Simulation summary

We ran HSE06 on monoclinic LaAlTiO$_5$ (space group C2/c) and found that its mean atomic volume is 12.5 Å3/atom.
When tetragonal TiCoAg (space group I4mm) (under an applied pressure of 7.5 GPa) is calculated with MACE-MPA-0 (machine-learned potential), the mean atomic volume is 14.1 Å3/atom.
When monoclinic Ag$_2$Al$_2$SeS$_3$ (space group C2) is calculated with PET-MAD-S 1.6 (machine-learned potential), the mean atomic volume is 22.0 Å3/atom.
When monoclinic MnS$_6$F$_2$ (space group C2/m) is calculated with rev-vdW-DF2, the mean atomic volume is 18.5 Å3/atom.
In experiments on unstrained TiPt (Pm-3m), the volume is 16.26 Å³/atom (diffraction). When B19 TiPt (space group Pmma) (-2% biaxial strain in the (100) plane) is calculated with MEAM (force field), the mean atomic volume is 15.4 Å3/atom.
When Sr2PbO4 (Pbam) is measured, the volume is 15.47 Å³/atom (diffraction). We ran MACE-MPA-0+D3(BJ) (machine-learned potential) on tetragonal Sr$_2$PbO$_4$ (space group I4/mmm) and found that its mean atomic volume is 16.4 Å3/atom.
When Sr3As2 (space group Immm) is calculated with PET-OMat-S (machine-learned potential), the mean atomic volume is 40.8 Å3/atom.
Experimentally, C10H14MgN4O8 (P-1) at ambient pressure has a volume of 9.69 Å³/atom (293 K, diffraction). We ran rVV10 on triclinic C$_{10}$H$_{14}$MgN$_4$O$_8$ (space group P-1) (under an applied pressure of 1 GPa) and found that its mean atomic volume is 8.8 Å3/atom.